GW (G0W0@PBE) run on WMoS4 (Pmma), at 4 GPa finished: calculated band gap = 0.9 eV; vs experiment: WMoS4 (alloy, P63/mmc) at ambient pressure: band gap = 1.4 eV (photoluminescence at ambient conditions)
r2SCAN meta-GGA run on GeSi3O8 (Cmmm, orthorhombic), -2.25% uniaxial strain along [010] finished: calculated band gap = 4.6 eV
HSE06@PBE run on YAlO3 (R-3c), +3% biaxial strain in the (0001) plane finished: calculated band gap = 6.4 eV
HSE06@PBE run on SnGeO4 (Cmmm, orthorhombic), +1.5% uniaxial strain along [100] finished: calculated band gap = 2.6 eV
GGA-PBEsol run on Hg4SSe3 (Pm), on the lattice of Cd4SSe3 finished: calculated band gap = 0.0 eV
GGA-PBEsol run on Na3CuO3 (P42/mnm), -0.75% biaxial strain in the (110) plane (remark: doubtful) finished: calculated band gap = 1.2 eV
WC run on Ga2PAs (P3m1, trigonal), -3% biaxial strain in the (0001) plane finished: calculated band gap = 0.7 eV; vs experiment: unstrained GaP0.5As0.5 (alloy, F-43m): band gap = 2.05 eV
vdW-DF-C09 run on Hf3TiS8 (P-4m2, tetragonal), on the lattice of Hf3ZrS8 finished: calculated band gap = 0.3 eV
PBEsol0 run on ScAlIn2O6 (R3, rhombohedral), -3% uniaxial strain along [0001] finished: calculated band gap = 4.8 eV
DFT-LDA run on AlB2-type hafnium diboride, +1.6% uniaxial strain along [0001], other dimensions held finished: calculated band gap = 0.0 eV; vs experiment: unstrained HfB2 (P6/mmm): band gap = 0 eV (a metal, no gap)
DFT-LDA run on NaLaZr2O6 (P4/mmm, tetragonal), at 8 GPa finished: calculated band gap = 3.1 eV
GGA-PBE run on CdZn2O3 (Cm, monoclinic), +2.4% biaxial strain in the (001) plane finished: calculated band gap = 0.1 eV
r2SCAN meta-GGA run on SiGeO4 (Cmmm, orthorhombic) finished: calculated band gap = 4.0 eV
HSE06@PBE run on In4P3As (Cm, monoclinic) finished: calculated band gap = 1.0 eV
HSE06@PBE run on ZrGe2SiO8 (Imm2, orthorhombic) finished: calculated band gap = 4.3 eV
r2SCAN+rVV10 run on Sn2SiGeSe8, ultrathin sheet, +4.8% biaxial strain in its plane finished: calculated band gap = 0.4 eV